Computed values

TaTi2C2Si (space group P-3m1); r²SCAN; cell length a 3.082 angstrom; cell parameter along the c axis 17.81 angstrom
Hf3Ru2Ni (space group P4/mmm); r²SCAN; cell length a 3.211 angstrom; cell parameter along the c axis 9.613 angstrom; volumetric mass density 13.34 g/cc; mean nearest-neighbour (NN) spacing 2.772 angstrom; closest atom–atom distance 2.753 angstrom
Hf2Ti3VN6 (space group Pm), F substituting for N (next to 2 Hf, 2 Ti and 2 V), 1 in 12; r²SCAN; cell length a 4.366 angstrom; unit-cell parameter b 4.375 angstrom; cell parameter along the c axis 6.929 angstrom; ⟨d_NN⟩ (dopant site, 6-fold coordination) 2.337 angstrom; atomic volume change ΔΩ/Ω_0 1.593 %
AgAuSc, slab cut parallel to the (110) plane, approximately 7 Å thick; GGA-PBEsol; cell length a 4.958 angstrom; unit-cell parameter b 8.729 angstrom; mean nearest-neighbour (NN) spacing 2.822 angstrom; thickness between the outermost atoms 5.087 angstrom
Ni₃Si₄ (space group R3̄m); r²SCAN; cell length a 3.616 angstrom; cell parameter along the c axis 23.68 angstrom; volumetric mass density 5.359 g/cc; mean nearest-neighbour (NN) spacing 2.314 angstrom; closest atom–atom distance 2.264 angstrom
CoC4N2H4Cl2, Si substituting for C in a sheet, 1 in 8; r²SCAN; cell length a 3.590 angstrom; unit-cell parameter b 6.876 angstrom; thickness between the outermost atoms 5.067 angstrom; mean dopant–nearest-neighbour distance 1.458 angstrom; ΔA_atom/A_atom -0.439 %
Ir₂YLaP₂O₂ (space group P4mm), Se_P center (site 1 of 2), 1 out of 8; r²SCAN; cell length a 3.971 angstrom; cell parameter along the c axis 8.490 angstrom; ⟨d_NN⟩ (dopant site, 4-fold coordination) 2.754 angstrom; atomic volume change ΔΩ/Ω_0 1.625 %
LiNaSeO₄ (space group I4̄); HSE06; cell length a 5.241 angstrom; cell parameter along the c axis 7.665 angstrom; volumetric mass density 2.727 g/cc; mean nearest-neighbour (NN) spacing 1.791 angstrom; closest atom–atom distance 1.642 angstrom
cerium sulfide iodide (space group Pbca); GGA-PBEsol; cell length a 7.037 angstrom; unit-cell parameter b 13.40 angstrom; cell parameter along the c axis 7.363 angstrom; volumetric mass density 5.724 g/cc; mean nearest-neighbour (NN) spacing 2.916 angstrom; closest atom–atom distance 2.761 angstrom [experiment: a = 7.06 Å (on the paper's own axes), density 5.36 g/cm³ (α, X-ray density)]
SnCuHf (space group P6₃mc), Zr_Hf center, 1 out of 12; r²SCAN; cell length a 4.446 angstrom; cell parameter along the c axis 6.444 angstrom; ⟨d_NN⟩ (dopant site, 14-fold coordination) 3.077 angstrom; atomic volume change ΔΩ/Ω_0 0.201 %
β1-Cu3Al (space group Fm-3m), Li substituting for Cu (next to 4 Al and 4 Cu), 8.33% Li; r²SCAN; cell length a 5.792 angstrom; ⟨d_NN⟩ (dopant site, 8-fold coordination) 2.518 angstrom; atomic volume change ΔΩ/Ω_0 0.538 %
ordered Zr₀.₈Ti₀.₂C (space group C2/m); r²SCAN; cell length a 5.691 angstrom; unit-cell parameter b 3.286 angstrom; cell parameter along the c axis 13.50 angstrom
ScCrO4 (space group Cmcm), Mo substituting for Cr, 1 in 6; r²SCAN; cell length a 5.678 angstrom; unit-cell parameter b 8.400 angstrom; cell parameter along the c axis 6.547 angstrom; ⟨d_NN⟩ (dopant site, 4-fold coordination) 1.767 angstrom; atomic volume change ΔΩ/Ω_0 0.697 %
Ti2Hf3C3N2 (space group R3m); r²SCAN; cell length a 3.176 angstrom; cell parameter along the c axis 38.77 angstrom
ditantalum silicide (space group I4/mcm), Mg_Si center, dopant: Mg, 12.5%; r²SCAN; cell length a 6.203 angstrom; cell parameter along the c axis 5.068 angstrom; ⟨d_NN⟩ (dopant site, 10-fold coordination) 2.671 angstrom; atomic volume change ΔΩ/Ω_0 1.501 %
ordered In₀.₂₅Ga₀.₇₅P₀.₇₅As₀.₂₅ (space group Pm); HSE06; cell length a 6.532 angstrom; unit-cell parameter b 3.960 angstrom; cell parameter along the c axis 6.875 angstrom; volumetric mass density 4.593 g/cc; mean nearest-neighbour (NN) spacing 2.395 angstrom; lattice angle β of the conventional cell 90.01 deg